| Formula | Symmetry | experiment | Functional | Remark | Result |
|---|---|---|---|---|---|
| tetragonal LiAgIn2Te4 | I-42m | - | HSE06 | - | calculated minimum direct band gap 1.27 eV; calculated SOC-corrected band gap 1.01 eV; calculated direct band gap with SOC 1.01 eV |
| BaErF5 | C2/c | - | HSE06 | 4f levels left out | calculated minimum direct band gap 9.63 eV |
| trigonal InGeTaO6 | P-31c | - | HSE06 | - | calculated minimum direct band gap 4.81 eV; calculated SOC-corrected band gap 4.76 eV; calculated direct band gap with SOC 4.81 eV |
| Rb4RuH6 | R-3c | - | HSE06 | - | calculated minimum direct band gap 1.66 eV; calculated SOC-corrected band gap 1.61 eV |
| monoclinic K2CeCrSe4 | P2/m | - | HSE06 | - | calculated minimum direct band gap 1.60 eV |
| C15H19NO2 | P-1 | - | HSE06 | - | calculated minimum direct band gap 5.74 eV; calculated SOC-corrected band gap 5.74 eV |
| triclinic C10H21Cl2N3OPt | P-1 | - | r2SCAN+rVV10 | - | calculated minimum direct band gap 3.70 eV; calculated SOC-corrected band gap 3.47 eV |
| monoclinic KPrPdO3 | C2/m | - | HSE06 | 4f levels left out | calculated minimum direct band gap 2.56 eV |
| monoclinic Cu2PtO5 | C2/c | - | HSE06 | - | calculated minimum direct band gap 1.03 eV |
| monoclinic BaFeF5 | P21/c | - | HSE06 | - | calculated minimum direct band gap 5.12 eV |
| Tl3MoF6 | R-3m | - | HSE06 | - | calculated minimum direct band gap 1.84 eV |
| C24H40N2O12 | P-1 | - | HSE06 | - | calculated minimum direct band gap 3.28 eV; calculated SOC-corrected band gap 3.23 eV |
| monoclinic C14H16N2O6S2 | P21/c | - | HSE06 | - | calculated minimum direct band gap 3.24 eV; calculated SOC-corrected band gap 3.11 eV |
| monoclinic SrNiF5 | C2/c | - | HSE06 | - | calculated minimum direct band gap 3.72 eV |
| PdIrO4 | I41md | - | HSE06 | - | calculated minimum direct band gap 0.44 eV |
| monoclinic AlSe2 | C2/m | - | HSE06 | - | calculated minimum direct band gap 1.81 eV; calculated SOC-corrected band gap 1.69 eV |
| orthorhombic Zn2SnSiN4 | Pmn21 | - | HSE06 | - | calculated minimum direct band gap 2.56 eV; calculated SOC-corrected band gap 2.56 eV; calculated direct band gap with SOC 2.56 eV |
| cubic Tl2UPuO6 | Fm-3m | - | r2SCAN | - | calculated minimum direct band gap 0.99 eV; calculated SOC-corrected band gap 0.69 eV |
| tetragonal FrGa3 | I-4m2 | - | HSE06 | - | calculated minimum direct band gap 0.60 eV; calculated SOC-corrected band gap 0.36 eV; calculated direct band gap with SOC 0.60 eV |
| monoclinic RbAcCoO4 | P21/m | - | HSE06 | - | calculated minimum direct band gap 3.15 eV; calculated SOC-corrected band gap 3.14 eV |
| monoclinic Ni2V8O15 | C2/c | - | HSE06 | - | calculated minimum direct band gap 0.92 eV |
| trigonal Cs3Pb2MgBr9 | P-3m1 | - | HSE06 | - | calculated minimum direct band gap 3.58 eV; calculated SOC-corrected band gap 2.70 eV; calculated direct band gap with SOC 2.93 eV |
| gamma-GaSe | - | band gap = 2.1 eV (Photoluminescence), band gap = 2.0 eV | GW (G₀W₀@r2SCAN) | - | calculated minimum direct band gap 2.21 eV; QP renormalization factor Z_VBM 0.78; renormalisation factor Z at the conduction-band minimum 0.80; calculated SOC-corrected band gap 2.19 eV; calculated direct band gap with SOC 2.19 eV |
| C4H14Cl2N2Pd | P21/c | - | r2SCAN+rVV10 | - | calculated minimum direct band gap 2.75 eV |